{"formula": "NiAs-type TiSb", "case": "nonmagnetic calculation", "xc": "r2SCAN", "volume per atom [Å³ per atom]": 22.0, "measured": "TiSb (P63/mmc): volume 22.91 Å³/atom (diffraction)"}
{"formula": "Na2ZnSiO4", "sg": "Pc", "xc": "r2SCAN+rVV10", "volume per atom [Å³ per atom]": 12.3, "measured": "volume 12.51 Å³/atom (diffraction)"}
{"formula": "SrZn2As2", "sg": "P-3m1", "xc": "HSE06", "volume per atom [Å³ per atom]": 22.6}
{"formula": "CdAl2Te4", "sg": "I-42m", "xc": "r2SCAN+rVV10", "volume per atom [Å³ per atom]": 32.0}
{"formula": "Sr2HgMoO6", "sg": "P21/c", "xc": "r2SCAN", "volume per atom [Å³ per atom]": 14.2}
{"formula": "monoclinic RbH2PO4", "sg": "P21/m", "xc": "r2SCAN+rVV10", "volume per atom [Å³ per atom]": 12.6, "measured": "volume 13.58 Å³/atom (diffraction)"}
{"formula": "Pd2TeCl2", "sg": "Ibam", "xc": "PBE", "volume per atom [Å³ per atom]": 29.1}
{"formula": "TlReO4", "sg": "P213", "xc": "r2SCAN", "volume per atom [Å³ per atom]": 19.0, "measured": "TlReO4 (P21/c): volume 18.22 Å³/atom (diffraction)"}
{"formula": "Sc4BI5", "sg": "C2/m", "xc": "r2SCAN+rVV10", "volume per atom [Å³ per atom]": 28.1}
{"formula": "Mn2ZnAs2", "sg": "Cm", "xc": "r2SCAN", "volume per atom [Å³ per atom]": 19.0, "measured": "Mn2ZnAs2 (P-3m1): volume 19.13 Å³/atom (diffraction)"}
{"formula": "NaZrMnH6", "sg": "F-43m", "xc": "r2SCAN", "volume per atom [Å³ per atom]": 7.7}
{"formula": "Ruddlesden–Popper NaSmTiO4", "sg": "P4/nmm", "xc": "r2SCAN", "volume per atom [Å³ per atom]": 12.7}
{"formula": "BaPtH6", "sg": "R-3m", "xc": "r2SCAN+rVV10", "volume per atom [Å³ per atom]": 11.8}
{"formula": "Li3NdSb2", "sg": "P-3m1", "xc": "r2SCAN", "volume per atom [Å³ per atom]": 22.4}
{"formula": "Nb2O3BrCl3", "sg": "Pna21", "case": "nonmagnetic calculation", "xc": "r2SCAN", "volume per atom [Å³ per atom]": 24.2}
{"formula": "wurtz-stannite Li2CdGeS4", "xc": "r2SCAN+rVV10", "volume per atom [Å³ per atom]": 21.0, "measured": "volume 21.10 Å³/atom (296 K, diffraction)"}
{"formula": "Ra2SrI6", "sg": "Immm", "xc": "r2SCAN+rVV10", "volume per atom [Å³ per atom]": 47.2}
{"formula": "AgAlCl5", "sg": "I-4", "xc": "r2SCAN+rVV10", "volume per atom [Å³ per atom]": 23.5}
{"formula": "CaSn6Te2", "sg": "P-3m1", "xc": "PBEsol", "volume per atom [Å³ per atom]": 29.6}
{"formula": "Rb2MnCl6", "sg": "Fm-3m", "xc": "r2SCAN+U+rVV10", "volume per atom [Å³ per atom]": 25.8, "measured": "volume 26.45 Å³/atom (diffraction)"}
{"formula": "CsPd3PbTe2", "sg": "R-3m", "xc": "r2SCAN", "volume per atom [Å³ per atom]": 32.8}
{"formula": "Rb2NbO2(AsO4)", "sg": "P21/m", "xc": "r2SCAN", "volume per atom [Å³ per atom]": 17.2}
{"formula": "LaB2C6", "sg": "Pmmm", "xc": "r2SCAN", "volume per atom [Å³ per atom]": 11.3}
{"formula": "PdP4S3", "sg": "I-43m", "xc": "r2SCAN+rVV10", "volume per atom [Å³ per atom]": 31.7}